Calculated properties

Al3PAsSb (P3m1) by HSE06 hybrid DFT => calculated band gap 1.15 eV
MgGeO3 (Cm) by rigid-ion Morse (force field) => bulk modulus B0 138 GPa [measured: MgGeO3 (ilmenite, R-3): bulk modulus 187 GPa]
HfTaNbN3 (P3m1) by DFT (PBE) => density of states within about 0.2 eV of the Fermi energy 0.411 states/eV per atom
BaCaZr2O6 (Amm2) by DFT (PBE) => lattice parameter a 8.333 Å, length of lattice vector b 5.890 Å, unit-cell parameter c 6.013 Å, ρ 5.130 g/cm^3, mean NN distance 2.160 Å, minimum nearest-neighbour distance for Zr 2.041 Å